When LaP in P6_3/mmc is calculated with r²SCAN+rVV10, the atomic volume is 27.3 Å3/atom. In experiments on LaP (Fm-3m), the volume is 27.18 Å³/atom (diffraction). We ran DFT (r2SCAN) on K2Hg2(SO3)Cl4 in P2_1/m and found that its elastic stiffness constant C46 is -0.6 GPa. We ran r²SCAN+rVV10 on GdYBr3 in C2/m and found that its dNN(Gd–Br) is 2.87 Å and its dNN(Y–Br) is 2.90 Å. We ran r²SCAN+U on YbUSi2O7 in C2 and found that its formation enthalpy is -3.36 eV per atom.